HfO2 [Pbca] | HISS | theoretical minimum vertical band gap 6.914 eV; vs measured: HfO2 (monoclinic, P21/c): smallest direct gap = 5.61 eV (powder, 300 K, diffuse reflectance)
Cs<sub>2</sub>HfBrI<sub>5</sub> [I4mm] | HSE06 | theoretical minimum vertical band gap 3.141 eV